Calculated properties

Ag5In4 (P-1) by PET-OMAD-S (machine-learned potential) (remark: doubtful; without LO-TO splitting) → top optical phonon 149 cm-1
SrAu6Si (R-3m), (11-20) surface, 10.1 Å film by HSE06 (remark: doubtful: it includes the strain energy of another functional's geometry) → surface energy 0.82 J/m2
Ni2InBi (P-6m2), Sb-for-Bi substitution (site 1 of 2), 1-in-9 replacement by SevenNet-l3i5 (machine-learned potential) → substitution energy -0.70 eV
SnGe2Se2Te (Cmc21), (010) face, 9.1 Å thick by N12-SX → ionization energy 4.54 eV
ordered W0.5Mo0.5S2 (Cm), two-dimensional crystal, 2-layer slab by HSE06+D3 → cleavage energy 0.37 J/m2
RhNi3 (Pm-3m), (111) surface, 6.2 Å film by vdW-DF-cx (remark: doubtful) → net moment 0.75 μB/atom
Sc2Ni2In (P4/mbm), (100) surface, 3.5 Å film by PBEsol → surface energy 1.58 J/m2
Ca3Cu4 (R-3), Fe-for-Cu substitution (site 1 of 3), 1-in-16 replacement by HSEsol → density of states within about 0.4 eV of the Fermi level 0.355 states/eV per atom, spin polarisation near the Fermi level 0.58 %, net spin moment of the cell 2.009 μB, largest spin moment on one atom 2.938 μB
AgBC4N4 (P-43m) by HSE06 → bulk modulus 33 GPa
HfZrCuSi4 (Cmcm) by PBEsol → lowest optical phonon at the zone centre (negative if imaginary) 76.75 cm⁻¹
Ti2IrO5 (C2/m), (001) face, 9.7 Å thick by r2SCAN → mean distance to the nearest neighbour 1.910 Å, distance between the film's outermost nuclei 7.888 Å, shortest distance between two atoms 1.789 Å
Ruddlesden-Popper Ba2ZrO4 (I4/mmm), Ce-for-Zr substitution, 1-in-5 replacement by PBEsol → lattice constant a 4.225 Å, lattice constant c 13.30 Å, mean distance from the doped site to its 6 nearest neighbours 2.208 Å, change in volume per atom 2.395 %
ZrPd2Au (I4/mmm), Ag-for-Pd substitution, 1-in-16 replacement by LDA (remark: doubtful: it includes the strain energy of another functional's geometry) → substitution energy 1.10 eV
Zr2TiMoC4 (P-1) by HSE06 → density of states within about 0.4 eV of the Fermi level 0.263 states/eV per atom
Cu2Al3 (P-3m1), Zr-for-Al substitution (6-fold site), 1-in-27 replacement by r2SCAN+SOC → density of states within about 0.4 eV of the Fermi level 0.296 states/eV per atom
HfSn2S3Se3, Pb-for-Sn substitution (next to 4 S and 2 Se) in a sheet, x_Pb = 10% by r2SCAN+rVV10 → electron affinity 5.81 eV
PtS (Fm-3m) by LAK → volume 16.5 Å³/atom; vs experiment: PtS (P42/mmc): volume = 18.36 Å³/atom (diffraction)
Pd8SbSe2 (C2/m) by LDA (remark: doubtful: it includes the strain energy of another functional's geometry) → energy of formation -0.21 eV/atom
Ga4Al2N3P3 (P2), Zn-for-Al substitution (site 1 of 2), 1-in-8 replacement by r2SCAN (remark: doubtful) → substitution energy 1.76 eV
ScInS3 (P21/m), two-dimensional crystal, layer count 1 by rVV10 → energy of formation -1.26 eV/atom
ordered Ge0.5Si6.5C (Cm), neutral C on the Si site (site 6 of 10), 32-atom supercell by HSE12s → density of states within about 0.4 eV of the Fermi level 0.049 states/eV per atom
Sr2SiS4 (P21/m), Se-for-S substitution (site 2 of 3), 1-in-16 replacement by DD-r2SCANH → computed widest gap near the Fermi level 4.702 eV, computed gap between filled and empty levels 4.702 eV; vs experiment: Sr2SiS4 (P21/m): optical gap = 4.35 eV (roughly, the onset of absorption, at an unstated temperature, by diffuse reflectance, on a powder)
TiAu3Zn2 (P4/mmm) by SCAN+rVV10 → density of states within about 0.2 eV of the Fermi level 0.426 states/eV per atom, spin polarisation near the Fermi level 8.46 %, largest spin moment on one atom 0.721 μB
CdMn2Br6, two-dimensional crystal by HSEsol → ionization energy 7.28 eV
MgZr3 (Pmmn), (001) surface, 11.0 Å film by HSE06 (remark: doubtful: it includes the strain energy of another functional's geometry) → surface energy 1.41 J/m2
ordered SnS1.2Se0.8 (C2/m), two-dimensional crystal, layer count 1 by rVV10 → cleavage energy 0.36 J/m2
Hf4CN3 (P4/mmm) by r2SCAN → lattice constant a 3.221 Å, lattice constant c 9.110 Å
ScTiNi (Pnma) by PBEsol (remark: without LO-TO splitting) → top optical phonon 275 cm-1
NbPdCu4 (F-43m), Mn substituting for Nb, 1 in 4 by r2SCAN → substitution energy -0.15 eV
Hf6CoZn2 (P-62m) by r2SCAN → energy of formation -0.18 eV/atom
CsKNa2Te2 (P4mm), As substituting for Te (site 2 of 2), 1 in 8 by HSE06 → computed widest gap near the Fermi level 1.627 eV, computed gap between filled and empty levels 0.000 eV, net spin moment of the cell 1 μB, largest spin moment on one atom 0.363 μB
Cd4ZnSeTe4 (Cm), neutral Cd vacancy (site 3 of 4), 30-atom cell by r2SCAN+rVV10 (remark: doubtful: the moment doesn't fit the electron count, so bands are partly filled on this k-mesh) → net spin moment of the cell 0.778 μB, largest spin moment on one atom 0.117 μB